HSE06 gives GdFeO3-type barium zirconium trisulfide a unit-cell parameter a of 7.116 Å, a b lattice parameter of 9.989 Å and a unit cell dimension c of 7.007 Å. Experimentally, it has a = 7.056, b = 9.962, c = 6.996 Å (distorted perovskite (GdFeO3 type), single crystal, 100 K, Pnma setting, single-crystal X-ray diffraction, on the paper's own axes).
PBE predicts that α-dibismuth trimolybdenum dodecaoxide (remark: it relaxed far from the starting structure) has a unit-cell parameter a of 7.581 Å, a b lattice parameter of 12.081 Å, a unit cell dimension c of 11.919 Å and a β of 108.13 deg.
r²SCANh predicts that BaLa2In2Se7 (space group Pbam) has a unit-cell parameter a of 12.212 Å, a b lattice parameter of 13.055 Å and a unit cell dimension c of 4.217 Å.
MS2 predicts that L12 Pt3Co has a unit-cell parameter a of 3.843 Å. As measured, it has a = 3.831 Å (ordered Cu3Au type).